Relaxed structures from a DFT study of γ-InSe (R3m) with Sn on 2% of the In sites (3.4×10²⁰ cm⁻³); bulk layered crystal, periodic array of neutral dopants, site beside 3 Se and 1 In (in its layer's upper half, along z), at the undoped r2SCAN+rVV10 lattice

They can include metastable forms, forms that only their symmetry keeps from distorting, and reference structures, such as a clean host or a free molecule. Many lattices were held, and may come from another functional.

A doped cell (49 In, 50 Se and 1 Sn atoms, net moment 1 μB), relaxed in r2SCAN+rVV10 on the undoped crystal's lattice:
100
Lattice="-10.048 -5.8012 8.4174 -10.048 5.8012 -8.4174 0 -11.6024 -8.4174" pbc="T T T"
In -10.04 -5.8 -14.074
Se -12.056 -6.965 -12.817
Se -8.039 -6.961 -12.794
Se -10.048 -3.483 -12.801
Se -16.078 -9.281 -9.699
Se -12.061 -9.291 -9.71
Se -8.037 -9.308 -9.689
Se -4.023 -9.284 -9.707
Se -14.055 -5.804 -9.701
Se -10.044 -5.811 -9.708
Se -6.03 -5.805 -9.709
Se -12.034 -2.348 -9.716
Se -8.032 -2.324 -9.713
Se -10.012 1.154 -9.716
In -14.063 -8.124 -8.434
In -10.048 -8.131 -8.441
In -6.031 -8.124 -8.438
In -12.046 -4.652 -8.426
In -8.038 -4.643 -8.441
In -10.041 -1.164 -8.444
In -4.004 -11.571 -5.653
In -10.062 -8.104 -5.654
In -6.03 -8.112 -5.652
In -2 -8.116 -5.663
In -16.073 -4.649 -5.656
In -8.048 -4.632 -5.654
In -4.02 -4.641 -5.657
In -10.065 -1.151 -5.658
In -6.042 -1.156 -5.654
In -14.114 -1.121 -5.706
In -12.115 2.341 -5.706
In -16.074 -11.603 -5.647
In -12.052 -11.606 -5.643
In -8.024 -11.578 -5.611
In -18.084 -8.123 -5.648
In -14.065 -8.124 -5.647
In -12.069 -4.616 -5.64
In -8.066 2.318 -5.64
Se -14.201 1.238 -4.458
Se -14.065 -12.763 -4.376
Se -10.037 -12.769 -4.369
Se -16.076 -9.282 -4.378
Se -12.056 -9.283 -4.376
Se -4.01 -9.255 -4.382
Se -8.05 -9.247 -4.373
Se -18.084 -5.8 -4.384
Se -14.068 -5.801 -4.377
Se -10.059 -5.783 -4.379
Se -6.035 -5.79 -4.387
Se -2.006 -5.804 -4.393
Se -16.073 -2.32 -4.4
Se -12.105 -2.271 -4.402
Se -8.056 -2.31 -4.384
Se -4.032 -2.321 -4.387
Se -10.115 1.176 -4.402
Se -6.05 1.161 -4.379
Se -5.99 -12.633 -4.261
Se -3.892 -4.715 -1.471
Se -10.046 -15.084 -1.291
Se -12.058 -11.602 -1.297
Se -8.037 -11.604 -1.291
Se -14.065 -8.119 -1.291
Se -10.048 -8.118 -1.29
Se -6.034 -8.127 -1.297
Se -16.066 -4.639 -1.291
Se -12.035 -4.629 -1.271
Se -8.037 -4.646 -1.299
Se -18.078 -1.169 -1.283
Se -14.061 -1.153 -1.292
Se -10.032 -1.169 -1.256
Se -6.024 -1.159 -1.299
Se -2.008 -1.153 -1.297
In -4 -6.955 -0.078
In -5.889 -3.561 -0.141
In -2.006 -3.501 -0.078
In -12.059 -13.923 -0.029
In -8.041 -13.921 -0.016
In -14.066 -10.443 -0.027
In -10.049 -10.441 -0.029
In -6.024 -10.446 -0.025
In -16.075 -6.961 -0.024
In -12.056 -6.958 -0.021
In -8.036 -6.955 -0.025
In -18.071 -3.485 -0.008
In -14.059 -3.476 -0.024
In -10.013 -3.488 0.014
In -16.072 -0.002 -0.017
In -12.053 -0.003 -0.012
In -8.014 -0.026 0.014
In -4.023 -0.005 -0.025
In -10.048 -10.453 2.755
In -12.066 -6.965 2.766
In -8.058 -6.99 2.764
In -14.09 -3.477 2.764
In -10.062 -3.505 2.806
Sn -6.238 -3.36 2.791
Se -10.067 -8.143 4.036
Se -12.094 -4.648 4.045
Se -8.131 -4.74 4.157
In -10.042 -5.804 8.392

A doped cell (49 In, 50 Se and 1 Sn atoms, net moment 0.8 μB), relaxed in r2SCAN+rVV10 on the undoped crystal's lattice:
100
Lattice="-10.048 -5.8012 8.4174 -10.048 5.8012 -8.4174 0 -11.6024 -8.4174" pbc="T T T"
In -10.045 -5.799 -14.069
Se -12.061 -6.963 -12.805
Se -8.039 -6.961 -12.797
Se -10.048 -3.482 -12.797
Se -16.077 -9.282 -9.702
Se -12.057 -9.281 -9.707
Se -8.042 -9.278 -9.704
Se -4.016 -9.278 -9.704
Se -14.066 -5.801 -9.707
Se -10.047 -5.801 -9.715
Se -6.029 -5.801 -9.709
Se -12.056 -2.325 -9.704
Se -8.038 -2.321 -9.709
Se -10.043 1.161 -9.704
In -14.064 -8.12 -8.435
In -10.05 -8.116 -8.438
In -6.029 -8.119 -8.439
In -12.054 -4.645 -8.438
In -8.04 -4.642 -8.441
In -10.046 -1.161 -8.439
In -12.061 -11.6 -5.651
In -8.044 -11.589 -5.658
In -4.014 -11.589 -5.658
In -10.052 -8.116 -5.652
In -6.029 -8.119 -5.653
In -2.006 -8.116 -5.652
In -16.077 -4.645 -5.651
In -12.054 -4.647 -5.652
In -8.041 -4.642 -5.654
In -4.017 -4.642 -5.654
In -14.059 -1.171 -5.658
In -10.045 -1.162 -5.653
In -6.029 -1.158 -5.654
In -12.044 2.319 -5.658
In -8.031 2.321 -5.652
In -16.077 -11.601 -5.648
In -18.085 -8.123 -5.648
In -14.069 -8.123 -5.648
Se -14.066 -12.762 -4.38
Se -10.045 -12.764 -4.388
Se -16.077 -9.282 -4.377
Se -12.058 -9.283 -4.38
Se -8.042 -9.276 -4.383
Se -4.016 -9.276 -4.383
Se -18.085 -5.801 -4.38
Se -14.068 -5.801 -4.38
Se -10.047 -5.8 -4.377
Se -6.029 -5.799 -4.384
Se -2.011 -5.8 -4.377
Se -16.077 -2.317 -4.388
Se -12.054 -2.326 -4.383
Se -8.037 -2.322 -4.384
Se -4.021 -2.322 -4.384
Se -10.041 1.16 -4.383
Se -6.029 1.159 -4.377
Se -6.029 -12.675 -4.309
Se -13.991 1.116 -4.309
Se -10.048 -15.082 -1.289
Se -12.058 -11.602 -1.297
Se -8.039 -11.602 -1.289
Se -14.067 -8.122 -1.291
Se -10.05 -8.126 -1.286
Se -6.029 -8.119 -1.283
Se -8.079 -4.664 -1.346
Se -3.979 -4.664 -1.346
Se -16.077 -4.642 -1.297
Se -12.063 -4.64 -1.286
Se -18.086 -1.161 -1.289
Se -14.068 -1.161 -1.289
Se -10.046 -1.162 -1.283
Se -2.012 -1.162 -1.283
Se -6.029 -1.114 -1.346
In -6.029 -3.481 -0.11
In -12.056 -13.917 -0.02
In -8.041 -13.921 -0.018
In -14.066 -10.443 -0.024
In -10.052 -10.446 -0.02
In -6.029 -10.443 -0.021
In -16.077 -6.96 -0.024
In -12.059 -6.963 -0.022
In -8.043 -6.951 -0.031
In -4.015 -6.951 -0.031
In -18.081 -3.482 -0.02
In -14.073 -3.482 -0.02
In -10.041 -3.49 -0.031
In -2.016 -3.49 -0.031
In -16.077 -0.004 -0.018
In -12.058 0.001 -0.021
In -8.027 -0.001 -0.031
In -4.03 -0.001 -0.031
In -10.051 -10.448 2.766
In -12.06 -6.963 2.764
In -8.047 -6.973 2.759
In -14.074 -3.48 2.766
In -10.062 -3.483 2.759
Sn -6.029 -3.481 2.896
Se -10.052 -8.128 4.034
Se -12.064 -4.641 4.034
Se -8.114 -4.685 4.109
In -10.047 -5.801 8.397
